When stannite-type Cu$_2$HgSiTe$_4$ is calculated with AM05, the mean atomic volume is 28.2 Å³/atom.
When monoclinic SnPtS$_2$Se$_2$ [C2/m] is calculated with r²SCAN+rVV10, the formation energy per atom is -0.48 eV atom⁻¹.
We ran HSE06 hybrid DFT on demicheleite-(I) (BiSI) and found that its computed energy gap is 2.42 eV. When BiSI (Pnma) is measured, the band gap is 1.5 eV (powder, room-temperature diffuse reflectance).
We ran DFT (PBEsol) on TaPt2Te6 [C2/m] and found that its electronic DOS in a window of about ±0.2 eV centered on the Fermi energy is 0.508 states/eV per atom.